Cu3 F14 Ti2 (P-1)
functional: r²SCAN+U
calculated bandgap energy: 1.37 eV

Ba2PbO4 (barium orthoplumbate) (I4/mmm)
functional: HSE06+D3
calculated bandgap energy: 2.66 eV
experiment: band gap = 1.45 eV (powder, diffuse reflectance)